Simulation summary

When tetragonal CuAgI₂ in P4̄m2, No. 115 is calculated with DFT-HSE06, the calculated band gap is 2.40 eV.

We ran rev-vdW-DF2 on tetragonal Li₂CN₂ in I4/mmm, No. 139 and found that its crystal density is 1.53 g/cm³ and its energy above the lowest-energy combination of other phases is -334 meV per atom. Experimentally, Li2CN2 (I4/mmm) has a density of 1.51 g/cm³ (tetragonal).

We ran DFT-r2SCAN on tetragonal In₄K in I4/mmm, No. 139 and found that its crystal density is 5.52 g/cm³, its energy above the lowest-energy combination of other phases is -40 meV per atom, its cohesive energy is 2.34 eV atom⁻¹ and its electronic density of states at the Fermi level N(EF) is 0.24 per eV per atom.

When tetragonal BiPbIn₂Ba in I4̄m2, No. 119 is calculated with DFT-r2SCAN, the total magnetic moment per atom is 0.00 Bohr magnetons per atom.

We ran r²SCAN+rVV10, for the best-conducting or the mean polarisation on trigonal Cu₂NaS₂ in P3̄m1, No. 164 and found that its energy of the first plasmon for the polarisation of highest conductivity or averaged over polarisations is 1.83 eV.

We ran DFT-r2SCAN on PtThTe in P4/nmm and found that its crystal density is 11.57 g/cm³, its energy above the lowest-energy combination of other phases is 32 meV per atom, its cohesive energy is 5.97 eV atom⁻¹ and its electronic density of states at the Fermi level N(EF) is 0.29 per eV per atom.

When NaAuF4 in P4/mbm is calculated with DFT-PBEsol, the volume per atom is 14.3 Å³ per atom. Experimentally, NaAuF4 (I4/mcm) has a volume of 13.90 Å³/atom (diffraction).

We ran DFT-r2SCAN on WTeO5 in P4 and found that its crystal density is 6.32 g/cm³, its energy above the lowest-energy combination of other phases is 114 meV per atom and its cohesive energy is 5.15 eV atom⁻¹.

When K3Cu3P2 in R-3m (temperature: 300) is calculated with Boltzmann equation in PET-MAD, on a structure that the potential relaxed and DFT didn't, the relative coherence contribution to the lattice thermal conductivity at room temperature (BTE, machine-learned potential) is 17 %, the relative weight of the four-phonon channel in the scattering of phonons that carry heat, from MLIP-based Boltzmann transport at room temperature is 27 % and the phonon MFP at 50% of cumulative κL at room temperature from the Boltzmann transport equation with an MLIP is 9.4 nm.

We ran PET-MAD, anharmonic (SCPH), static frequency at 300 K, on a structure that the potential relaxed and DFT didn't on orthorhombic ZnBePBr in I2₁2₁2₁, No. 24 (temperature: 300) and found that its static frequency of the lowest-lying zone-centre optic mode at room temperature by SCPH with a machine-learning interatomic potential is -87 cm⁻¹.

We ran DFT-r2SCAN on orthorhombic ZnLi₂Ge₃ in Pmn2₁, No. 31 and found that its crystal density is 4.86 g/cm³, its energy above the lowest-energy combination of other phases is 26 meV per atom, its cohesive energy is 2.94 eV atom⁻¹ and its electronic density of states at the Fermi level N(EF) is 0.07 per eV per atom.

When monoclinic ordered BaMg₀.₅Zn₀.₅S₂ in Cm, No. 8 is calculated with r²SCAN+rVV10, the volume per atom is 25.2 Å³ per atom.